Hf$_{2}$NbMn$_{3}$ [Amm2, #38] / r2SCAN / ΔH$_{f}$ -0.10 eV atom⁻¹
InNb$_{2}$S$_{4}$ [Imm2, #44] / r2SCAN / ΔH$_{f}$ -1.14 eV atom⁻¹
Pr$_{6}$IrO$_{12}$ [R-3, #148] / r2SCAN / ΔH$_{f}$ -3.05 eV atom⁻¹
Ni$_{4}$O(PO$_{4}$)$_{2}$ [P2$_{1}$/c, #14] / r2SCAN+U / ΔH$_{f}$ -1.86 eV atom⁻¹
rock-salt barium sulfide / HSE06 / ΔH$_{f}$ -2.31 eV atom⁻¹; vs experiment: formation enthalpy = -460 kJ/mol, or -2.384 eV/atom (298 K, tabulated standard enthalpy)
LaPd$_{3}$H$_{6}$ [R3, #146] / vdW-DF-cx / ΔH$_{f}$ -0.32 eV atom⁻¹
MnAu$_{3}$Al [P2$_{1}$/m, #11] / r2SCAN / ΔH$_{f}$ -0.34 eV atom⁻¹
Er$_{2}$GaTe [Cmcm, #63] / r2SCAN / ΔH$_{f}$ -1.15 eV atom⁻¹